manganese oxide (MnO2) [Fd-3m], u: 9.0, double counting: following, kelvin: 600; PBEsol+DMFT at 600 K with U = 9 eV, paramagnetic; charge gap of the paramagnetic DMFT solution 2.1 eV; largest long-lived local moment of the paramagnet along a single axis from dynamical mean-field theory 3.0 μ_B; largest instantaneous local magnetic moment along one axis from DMFT 3.18 μ_B [expt.: MnO2 (P42/mnm): band gap 0.26 eV (powder)]